First-principles data

monoclinic FePS3 (iron phosphorus trisulfide) (space group C2/m) | r2SCAN0 | unit-cell edge length a 5.968 Å | length of lattice vector b 10.356 Å | c 7.021 Å | interaxial angle β 106.60 degrees; vs experiment: a = 5.947, b = 10.3, c = 6.722 Å (monoclinic C2/m layered, diffraction, on the paper's own axes)
hexagonal BaMnO3 (barium manganite) (space group P63mc) | r2SCAN | formation energy per atom -2.63 eV per atom
monoclinic Nb3Se5Cl7 (space group P21/m) | rev-vdW-DF2 | calculated bandgap energy 0.86 eV; vs experiment: band gap = 1.49 eV (monoclinic, 300 K)
RbFeMo2O8 (space group P-3m1) | PBE0 | Fe spin moment 4.09 μ_B; vs experiment: RbFeMo2O8 (P-3): ordered moment = 3.9 μB (for Fe, 2 K, neutron diffraction)
triclinic K2B4O7 (potassium tetraborate) (space group P-1) | HSEsol | formation energy per atom -2.55 eV per atom; vs experiment: K2B4O7 (phase not stated): formation enthalpy = -796.9 kcal/mol (polycrystal, 298 K, solution calorimetry)
hexagonal Ba3MgSb2O9 (space group P63/mmc) | HSEsol | electronic contribution to the dielectric constant 3.60
W5B21 (space group P63/m) | revTPSS | unit-cell edge length a 8.954 Å | c 6.311 Å
hexagonal Pd2Ge | rev-vdW-DF2 | total magnetic moment per atom 0.00 μ_B/atom
Sc5Ga3 (space group P63/mcm) | r2SCAN+rVV10 | total magnetic moment per atom 0.00 μ_B/atom
scacchite (manganese(II) chloride) | BEEF-vdW (remark: in its own antiferromagnetic order) | total magnetic moment per atom 0.00 μ_B/atom
rhombohedral ReCl3 (rhenium trichloride) (space group R-3m) | rev-vdW-DF2 | calculated bandgap energy 0.91 eV
enargite-type copper thiophosphate | PBE0 | unit-cell edge length a 7.293 Å | length of lattice vector b 6.341 Å | c 6.078 Å; vs experiment: a = 7.282, b = 6.339, c = 6.075 Å (diffraction, on the paper's own axes)